When Ba2Ca3Si2N6 (space group C2/m) is calculated with an estimate of Ce³⁺'s light (PBEsol ΔSCF and a learned potential's force constants), the estimated Stokes shift of the Ce³⁺ emission is 0.32 eV and the predicted full width at half maximum of each of the two Ce³⁺ emission sub-bands at room temperature is 234 meV. We ran r2SCAN meta-GGA on Ta4TlTe2 (space group I4/mmm) and found that its calculated density is 11.42 g/cm3, its E_coh is 5.68 eV per atom and its total DOS at the Fermi energy is 0.586 per eV per atom. When Ta2Cr3Os (space group P63/mmc) is calculated with r2SCAN meta-GGA, the magnetic moment per atom is 0.00 μ_B/atom. We ran r2SCAN meta-GGA on the hafnium niobium carbide Hf5Nb4C6 (space group C2/m, No. 12) and found that its calculated density is 10.67 g/cm3, its decomposition energy (negative if stable) is 33 meV per atom, its E_coh is 7.70 eV per atom and its total DOS at the Fermi energy is 0.25 per eV per atom. We ran r2SCAN+rVV10 on PaO(CO3)(OH) (space group P2_1, No. 4) and found that its shear modulus of elasticity is 42 GPa and its Young's modulus (Y) is 106 GPa. When the (110) facet of silver copper iodide AgCu3I4 (space group P-43m, No. 215) is calculated with r2SCAN meta-GGA, the surface energy per unit area is 0.10 J m⁻². We ran r2SCAN meta-GGA on sodium aluminum dioxide (NaAlO2) (space group Cm, No. 8) and found that its magnetic moment per atom is 0.00 μ_B/atom. When Ti2AuN MAX phase is calculated with HSE06 hybrid DFT, the computed band gap is 0.00 eV. We ran r2SCAN meta-GGA on BeGaB3O7 (010) (space group C2/m, No. 12) and found that its surface energy per unit area is 1.15 J m⁻². When the (301) facet of rhodium platinum germanide RhPt6Ge (space group I-42m, No. 121) is calculated with r2SCAN meta-GGA, the surface energy per unit area is 1.66 J m⁻². We ran HSE06 hybrid DFT on the cesium mercury tin sulfide Cs2HgSnS4 (space group Pbca, No. 61) and found that its computed band gap is 3.07 eV. When the strontium copper zinc oxide Sr7Cu16ZnO24 (space group P1, No. 1) is calculated with r2SCAN meta-GGA, the cell volume per atom is 13.0 A^3/atom.